GeS in P3m1, sheet, 2 layers; LDA (VWN); computed smallest direct gap: 1.731 eV [measured: bulk GeS (Pnma): smallest direct gap 1.6 eV (single crystal, room-temperature absorption)]
ordered InP0.2As0.4Sb0.4 in Imm2, no. 44; HSE06; computed smallest direct gap: 0.277 eV
Ga4BNP4 in Cm, no. 8; HSE03; computed smallest direct gap: 1.360 eV; hole mass (harmonic mean over directions): 0.259 m_e
BeGeN2 in Pna21, (100) surface, 12.9 Å film; optB86b-vdW; computed smallest direct gap: 1.567 eV [measured: bulk BeGeN2 (Pmc21): band gap 4.9 eV (powder, diffuse reflectance)]
CaY2Se4 in Imma, (110) surface, 14.5 Å film; WC; computed smallest direct gap: 1.450 eV
Ti2HgBr4 in C2/m, (010) surface, 6.9 Å film; PBEsol; computed smallest direct gap: 0.212 eV
(100) BeNaP surface in P4/nmm, no. 129, 11.2 Å thick layer; N12-SX; computed smallest direct gap: 2.070 eV
NiPS in P21/c, (010) surface, 5.5 Å film; HSE12s (remark: doubtful); computed smallest direct gap: 0.430 eV
Pt3HfS8 in C2/m, no. 12; HISS; computed smallest direct gap: 2.286 eV
ZnAl2Se4 (zinc aluminum selenide) in I-42m, no. 121; LDA; computed smallest direct gap: 1.880 eV [measured: ZnAl2Se4 (I-4): band gap 3.5 eV (single crystal, 298 K)]
Sn2Ba3 in P4_32_12, no. 96; PBEsol+D3(BJ); computed smallest direct gap: 0.598 eV
(100) GaAg2BO4 surface in I-4, no. 82, 12.1 Å thick layer; HSE06; computed smallest direct gap: 2.307 eV